Simulation summary

MgPd₂ (Pnma, orthorhombic), (001) facet, 4.1 Å thick film
functional: r2SCAN meta-GGA
computed E_gap: 0.00 eV

Al4Ga2PN5 (C2)
functional: rMS-RPBEl
computed E_gap: 0.49 eV

Cd₂Mg₃ZnO₆ (Cm, monoclinic)
functional: evGW@r²SCAN
computed E_gap: 3.26 eV

half-Heusler TiIrAs
functional: HSE06 hybrid DFT
computed E_gap: 1.72 eV

ZrPtGa₂ (Pnma, orthorhombic), (001) facet, 14.8 Å thick film
functional: HSE06 hybrid DFT
computed E_gap: 0.00 eV

BaAgSi (P63/mmc), (11-20) surface, 10.9 Å film
functional: HISS
computed E_gap: 0.00 eV

Co₃AuSn₂, (101̄0)-oriented film, thickness ≈ 11 Å, indices referred to the ordered cell, Bi substituted for the outermost Sn
functional: vdW-DF-cx
computed E_gap: 0.00 eV

Li3As (P63/mmc), (0001) surface, 3.9 Å film
functional: evGW0@r²SCAN
computed E_gap: 2.77 eV

tetragonal YOCl
functional: HSE06@PBE
computed E_gap: 6.65 eV

KCuSe (P6₃/mmc, hexagonal), (112̄0) facet, 4.1 Å thick film
functional: HSE06 hybrid DFT
computed E_gap: 2.68 eV

In3Sb2 (P-3m1), (10-10) surface, 8.5 Å film
functional: HSE06 hybrid DFT
computed E_gap: 0.00 eV

rutile MgF2 (P42/mnm)
functional: WC
computed E_gap: 6.95 eV
expt.: band gap = 12.2 eV

celestine (SrSO₄), (001) facet, 10.3 Å thick film
functional: HSEsol
computed E_gap: 6.85 eV

Mg₆MnGa₂, (101̄0)-oriented film, thickness ≈ 14 Å, indices referred to the ordered cell, In substituted for the outermost Ga
functional: BEEF-vdW
computed E_gap: 0.00 eV

Bi₃Sb₃S₂Te₇ (P1, triclinic), freestanding sheet, 2-layer
functional: rVV10
computed E_gap: 0.44 eV

L12 NbRu₃, (311) facet, 3.5 Å thick film
functional: DFT (PBEsol)
computed E_gap: 0.00 eV
expt.: bulk NbRu3 (phase not stated): band gap = 0 eV (a metal, no gap)

AuSn (Pnma, orthorhombic), (100) facet, 13.0 Å thick film
functional: TM
computed E_gap: 0.00 eV
expt.: bulk AuSn (B8_1, P63/mmc): band gap = 0 eV (a metal, no gap)

CaMoO₄ (I4₁/amd, tetragonal), (110) facet, 5.2 Å thick film
functional: DFT (PBEsol)
computed E_gap: 4.00 eV
expt.: bulk CaMoO4 (tetragonal scheelite, I41/a): band gap = 4.5 eV (single crystal, optical absorption)

Mo₃Zn₂N (P4₁32, cubic)
functional: HSE06 hybrid DFT
computed E_gap: 0.00 eV

Sn2S3 (R-3)
functional: GW (G₀W₀@HSE06)
computed E_gap: 1.14 eV
expt.: Sn2S3 (Pnma): band gap = 1.1 eV

Ti₃Rh₆Sn₂Ge (Immm, orthorhombic)
functional: HSE06 hybrid DFT
computed E_gap: 0.00 eV

vacancy-ordered double perovskite K₂TiCl₆ (Fm3̄m, cubic), (111) facet, 5.6 Å thick film
functional: r2SCAN meta-GGA
computed E_gap: 2.57 eV

CuAlSTe (Cc, monoclinic), (010) facet, 15.9 Å thick film
functional: r2SCAN meta-GGA
computed E_gap: 1.23 eV

Mg₂Rh₃Si (Cmmm, orthorhombic)
functional: optB88-vdW
computed E_gap: 0.00 eV

Hf2NbGa (P4/mmm), (110) surface, 12.1 Å film
functional: HSE06 hybrid DFT
computed E_gap: 0.00 eV

W₂MoCrN₄ (P6̄m2, hexagonal), (112̄0) facet, 5.6 Å thick film
functional: HSEsol
computed E_gap: 0.00 eV

ordered Mg₀.₄Zn₀.₆S (I4̄m2, tetragonal), (100) facet, 7.7 Å thick film
functional: DFT (PBEsol)
computed E_gap: 2.69 eV

V₄Au₂CN (P3̄m1, trigonal), (101̄0) facet, 10.1 Å thick film
functional: HSE06 hybrid DFT
computed E_gap: 0.00 eV

ZrMo2O8 (C2/m)
functional: r²SCANh
computed E_gap: 4.11 eV

Cs₂PdTe₂ (Immm, orthorhombic), (010) facet, 16.4 Å thick film
functional: HSE06 hybrid DFT
computed E_gap: 1.07 eV

TiNiAl₂ (Cmcm, orthorhombic), (001) facet, 12.5 Å thick film
functional: DFT (PBEsol)
computed E_gap: 0.00 eV

EuRh₂Ge₂ (I4/mmm, tetragonal), (100) facet, 6.2 Å thick film
functional: r2SCAN meta-GGA
computed E_gap: 0.00 eV